Computed values

PET-OMat-S (machine-learned potential) gives VMoSi2Ge2 (Cm) a Voigt–Reuss–Hill shear modulus of 127.4 GPa, a polycrystalline Young's modulus (Hill) of 302.3 GPa, an ω_max(Γ) of the simulation cell of 336.3 cm^-1, a mixing energy relative to VMoSi4 and VMoGe4 in the C2/m structure of 36.11 meV/atom, a Poisson's ratio ν_H in the Hill approximation of 0.187 and a v_L (polycrystal) of 6.967 km s⁻¹.

PET-OMat-S (machine-learned potential) gives CrFe5Ir2N2 (I4/mmm, #139) a Voigt–Reuss–Hill shear modulus of 73.18 GPa, a polycrystalline Young's modulus (Hill) of 176.4 GPa, an ω_max(Γ) of the simulation cell of 608.9 cm^-1, a Poisson's ratio ν_H in the Hill approximation of 0.206, a v_L (polycrystal) of 4.211 km s⁻¹ and a v_t (polycrystal) of 2.563 km s⁻¹.

PET-MAD-S 1.6+D3(BJ) (machine-learned potential) predicts that TiGe2C3 (P6_3mc, #186) has a Voigt–Reuss–Hill shear modulus of 99.11 GPa, a polycrystalline Young's modulus (Hill) of 246.4 GPa, an elastic constant C11 of 332.5 GPa, an elastic constant C12 of 87.36 GPa, an elastic constant C13 of 61.65 GPa and an elastic constant C33 of 352.9 GPa.

GFN1-xTB (tight binding) gives Al4NP3 (Amm2, #38) a Voigt–Reuss–Hill shear modulus of 33.78 GPa, a polycrystalline Young's modulus (Hill) of 87.62 GPa, a Poisson's ratio ν_H in the Hill approximation of 0.297, an estimated Vickers hardness (empirical correlation) of 5.101 GPa, a v_L (polycrystal) of 7.126 km s⁻¹ and a v_t (polycrystal) of 3.829 km s⁻¹.

PBEsol predicts that Ba2Sc2Si2O (I4/mmm, #139) has a Voigt–Reuss–Hill shear modulus of 33.36 GPa, a polycrystalline Young's modulus (Hill) of 79.49 GPa, an elastic constant C11 of 120.4 GPa, an elastic constant C12 of 43.66 GPa, an elastic constant C13 of 12.66 GPa and an elastic constant C33 of 52.44 GPa.

PET-OMat-S (machine-learned potential) gives SrGa2Ge2 (P-3m1) (remark: doubtful: the cell is unstable against strain in DFT) a Voigt–Reuss–Hill shear modulus of 19.94 GPa, a polycrystalline Young's modulus (Hill) of 51.88 GPa, an elastic constant C11 of 76.63 GPa, an elastic constant C12 of 23.71 GPa, an elastic constant C13 of 29.82 GPa and an elastic constant C33 of 70.78 GPa.

PET-OMAD-S (machine-learned potential) gives ZrNbTi2Si4 (Pm) a Voigt–Reuss–Hill shear modulus of 95.16 GPa, a polycrystalline Young's modulus (Hill) of 235.4 GPa, a Poisson's ratio ν_H in the Hill approximation of 0.237, a v_L (polycrystal) of 7.226 km s⁻¹, a v_t (polycrystal) of 4.242 km s⁻¹ and a Debye temperature from elastic constants of 562.8 K.

PBEsol predicts that ZrW2Si6 (C222, #21) has a Voigt–Reuss–Hill shear modulus of 143.2 GPa, a polycrystalline Young's modulus (Hill) of 345.7 GPa, a Poisson's ratio ν_H in the Hill approximation of 0.207, a v_L (polycrystal) of 6.886 km s⁻¹, a v_t (polycrystal) of 4.186 km s⁻¹ and a Debye temperature from elastic constants of 569.1 K.

SevenNet-l3i5+D3(BJ) (machine-learned potential) predicts that AcCuSeO6 (P312, #149) has a Voigt–Reuss–Hill shear modulus of 44.11 GPa, a polycrystalline Young's modulus (Hill) of 119.7 GPa, an elastic constant C11 of 228.7 GPa, an elastic constant C12 of 138.1 GPa, an elastic constant C13 of 89.76 GPa and an elastic constant C33 of 183.6 GPa.

PET-OMat-S (machine-learned potential) predicts that MgCdGe2As4 (I-4, #82) has a Voigt–Reuss–Hill shear modulus of 25.83 GPa, a polycrystalline Young's modulus (Hill) of 66.14 GPa, an elastic constant C11 of 76.30 GPa, an elastic constant C12 of 38.56 GPa, an elastic constant C13 of 38.51 GPa and an elastic constant C33 of 68.11 GPa.

PET-MAD-S 1.6 (machine-learned potential) gives In2GaAs2Sb (P-3m1) a Voigt–Reuss–Hill shear modulus of 19.54 GPa, a polycrystalline Young's modulus (Hill) of 53.04 GPa, an elastic constant C11 of 83.59 GPa, an elastic constant C12 of 54.84 GPa, an elastic constant C13 of 47.40 GPa and an elastic constant C33 of 90.89 GPa.

PET-MAD-S 1.6 (machine-learned potential) predicts that Rb2SrSn2Se4 (C2/m, #12) has a Voigt–Reuss–Hill shear modulus of 10.58 GPa, a polycrystalline Young's modulus (Hill) of 27.15 GPa, a Poisson's ratio ν_H in the Hill approximation of 0.283, a v_L (polycrystal) of 2.792 km s⁻¹, a v_t (polycrystal) of 1.535 km s⁻¹ and a Debye temperature from elastic constants of 158.2 K.

PET-OMat-S (machine-learned potential) predicts that AuInTe4 (C2/m, #12) has a Voigt–Reuss–Hill shear modulus of 11.36 GPa, a polycrystalline Young's modulus (Hill) of 28.90 GPa, a Poisson's ratio ν_H in the Hill approximation of 0.272, a v_L (polycrystal) of 2.220 km s⁻¹, a v_t (polycrystal) of 1.242 km s⁻¹ and a Debye temperature from elastic constants of 131.2 K.

SevenNet-0 (machine-learned potential) gives BSi2Sb (I-42d) a Voigt–Reuss–Hill shear modulus of 17.58 GPa, a polycrystalline Young's modulus (Hill) of 49.11 GPa, an elastic constant C11 of 95.02 GPa, an elastic constant C12 of 69.20 GPa, an elastic constant C13 of 71.42 GPa and an elastic constant C33 of 98.38 GPa.

LDA predicts that NaCl-type NaBr has a Voigt–Reuss–Hill shear modulus of 14.23 GPa, a polycrystalline Young's modulus (Hill) of 36.27 GPa, an elastic constant C11 of 58.04 GPa, an elastic constant C12 of 11.18 GPa, an elastic constant C44 of 10.07 GPa and a Poisson's ratio ν_H in the Hill approximation of 0.274. Experiment gives NaBr (Fm-3m) a shear modulus of 11.6 GPa, a Young's modulus of 29 GPa, a C11 of 40.37 GPa (NaCl type, single crystal, 298 K, adiabatic), a C12 of 9.86 GPa (4.2 K), a C44 of 9.98 GPa (300 K) and a Poisson's ratio of 0.25 (polycrystal, 298 K).

PBEsol gives Ca2Mg3Au (R-3m, #166) a Voigt–Reuss–Hill shear modulus of 20.46 GPa, a polycrystalline Young's modulus (Hill) of 52.70 GPa, an elastic constant C11 of 67.28 GPa, an elastic constant C12 of 27.19 GPa, an elastic constant C13 of 26.52 GPa and an elastic constant C33 of 78.23 GPa.

MACE-MPA-0+D3(BJ) (machine-learned potential) gives BaSrZrPdO6 (F-43m, #216) a Voigt–Reuss–Hill shear modulus of 71.95 GPa, a polycrystalline Young's modulus (Hill) of 185.0 GPa, an ω_max(Γ) of the simulation cell of 703.2 cm^-1, a Poisson's ratio ν_H in the Hill approximation of 0.285, a v_L (polycrystal) of 6.170 km s⁻¹ and a v_t (polycrystal) of 3.381 km s⁻¹.

PET-MAD-S 1.6 (machine-learned potential) predicts that CGeSi3 (R3m, #160) has a Voigt–Reuss–Hill shear modulus of 63.05 GPa, a polycrystalline Young's modulus (Hill) of 158.5 GPa, an elastic constant C11 of 179.6 GPa, an elastic constant C12 of 51.65 GPa, an elastic constant C13 of 69.27 GPa and an elastic constant C33 of 260.0 GPa.

MACE-MPA-0 (machine-learned potential) gives Nb4PdAg (Cmmm, #65) a Voigt–Reuss–Hill shear modulus of 57.52 GPa, a polycrystalline Young's modulus (Hill) of 154.1 GPa, a Poisson's ratio ν_H in the Hill approximation of 0.339, a v_L (polycrystal) of 5.045 km s⁻¹, a v_t (polycrystal) of 2.488 km s⁻¹ and a Debye temperature from elastic constants of 320.6 K.

PET-OMat-S (machine-learned potential) predicts that Nb2MoAl9 (Fmmm, #69) has a Voigt–Reuss–Hill shear modulus of 92.74 GPa, a polycrystalline Young's modulus (Hill) of 224.7 GPa, an ω_max(Γ) of the simulation cell of 395.4 cm^-1, a Poisson's ratio ν_H in the Hill approximation of 0.211, a v_L (polycrystal) of 7.406 km s⁻¹ and a v_t (polycrystal) of 4.480 km s⁻¹.

SevenNet-l3i5 (machine-learned potential) predicts that Lu4CS2 (Cmmm) has a Voigt–Reuss–Hill shear modulus of 35.15 GPa, a polycrystalline Young's modulus (Hill) of 88.09 GPa, a Poisson's ratio ν_H in the Hill approximation of 0.253, a v_L (polycrystal) of 3.513 km s⁻¹, a v_t (polycrystal) of 2.020 km s⁻¹ and a Debye temperature from elastic constants of 240.7 K.

PBEsol predicts that Al2HF5 (C2, #5) has a Voigt–Reuss–Hill shear modulus of 55.79 GPa, a polycrystalline Young's modulus (Hill) of 109.7 GPa, an ω_max(Γ) of the simulation cell of 1829 cm^-1, a mixing energy relative to AlH3 and AlF3 in the R-3c structure of 20.38 meV/atom, a Poisson's ratio ν_H in the Hill approximation of -0.017 and a v_L (polycrystal) of 6.148 km s⁻¹.

PET-MAD-S 1.6 (machine-learned potential) gives Rb2NaInI2Cl2 (P2/m, #10) a Voigt–Reuss–Hill shear modulus of 6.79 GPa, a polycrystalline Young's modulus (Hill) of 17.59 GPa, an ω_max(Γ) of the simulation cell of 167.8 cm^-1, a Poisson's ratio ν_H in the Hill approximation of 0.295, a v_L (polycrystal) of 2.603 km s⁻¹ and a v_t (polycrystal) of 1.405 km s⁻¹.

PBEsol predicts that Ga4BSb5 (Imm2) has a Voigt–Reuss–Hill shear modulus of 35.55 GPa, a polycrystalline Young's modulus (Hill) of 88.45 GPa, a Poisson's ratio ν_H in the Hill approximation of 0.244, an estimated Vickers hardness (empirical correlation) of 5.368 GPa, a v_L (polycrystal) of 4.283 km s⁻¹ and a v_t (polycrystal) of 2.493 km s⁻¹.

PET-OMat-S (machine-learned potential) predicts that ScInN2 (C2/m, #12) has a Voigt–Reuss–Hill shear modulus of 103.8 GPa, a polycrystalline Young's modulus (Hill) of 260.7 GPa, a Poisson's ratio ν_H in the Hill approximation of 0.255, a v_L (polycrystal) of 7.059 km s⁻¹, a v_t (polycrystal) of 4.047 km s⁻¹ and a Debye temperature from elastic constants of 579.9 K.

PET-OMAD-S (machine-learned potential) predicts that CaAl2Te4 (Cccm, #66) has a Voigt–Reuss–Hill shear modulus of 15.09 GPa, a polycrystalline Young's modulus (Hill) of 38.09 GPa, a Poisson's ratio ν_H in the Hill approximation of 0.262, a v_L (polycrystal) of 3.152 km s⁻¹, a v_t (polycrystal) of 1.791 km s⁻¹ and a Debye temperature from elastic constants of 189.8 K.

MACE-MPA-0 (machine-learned potential) gives Cd3ZnSeTe3 (Cm) a Voigt–Reuss–Hill shear modulus of 14.13 GPa, a polycrystalline Young's modulus (Hill) of 37.67 GPa, a Poisson's ratio ν_H in the Hill approximation of 0.333, a v_L (polycrystal) of 3.233 km s⁻¹, a v_t (polycrystal) of 1.617 km s⁻¹ and a Debye temperature from elastic constants of 168.0 K.

PET-OMat-S (machine-learned potential) predicts that Cu2HgSnSe2Te2 (Fmm2, #42) has a Voigt–Reuss–Hill shear modulus of 18.55 GPa, a polycrystalline Young's modulus (Hill) of 49.23 GPa, an ω_max(Γ) of the simulation cell of 194.8 cm^-1, a Poisson's ratio ν_H in the Hill approximation of 0.327, a v_L (polycrystal) of 3.379 km s⁻¹ and a v_t (polycrystal) of 1.714 km s⁻¹.

MACE-MPA-0 (machine-learned potential) predicts that HfSc2B6 (P6/mmm, #191) has a Voigt–Reuss–Hill shear modulus of 193.0 GPa, a polycrystalline Young's modulus (Hill) of 449.5 GPa, an elastic constant C11 of 496.5 GPa, an elastic constant C12 of 67.44 GPa, an elastic constant C13 of 112.6 GPa and an elastic constant C33 of 431.7 GPa.

PBEsol predicts that Hg5S4Se (Imm2, #44) has a Voigt–Reuss–Hill shear modulus of 15.42 GPa, a polycrystalline Young's modulus (Hill) of 42.50 GPa, a Poisson's ratio ν_H in the Hill approximation of 0.378, a v_L (polycrystal) of 3.193 km s⁻¹, a v_t (polycrystal) of 1.413 km s⁻¹ and a Debye temperature from elastic constants of 160.2 K.

MACE-MPA-0 (machine-learned potential) gives Mn2SiSe4 (Cmmm, #65) a Voigt–Reuss–Hill shear modulus of 28.91 GPa, a polycrystalline Young's modulus (Hill) of 72.59 GPa, a Poisson's ratio ν_H in the Hill approximation of 0.256, a v_L (polycrystal) of 4.193 km s⁻¹, a v_t (polycrystal) of 2.403 km s⁻¹ and a Debye temperature from elastic constants of 285.8 K.

PET-MAD-S 1.6 (machine-learned potential) predicts that HfZrCN (Pmn2_1, #31) has a Voigt–Reuss–Hill shear modulus of 128.8 GPa, a polycrystalline Young's modulus (Hill) of 323.1 GPa, a Poisson's ratio ν_H in the Hill approximation of 0.254, a v_L (polycrystal) of 6.415 km s⁻¹, a v_t (polycrystal) of 3.684 km s⁻¹ and a Debye temperature from elastic constants of 519.0 K.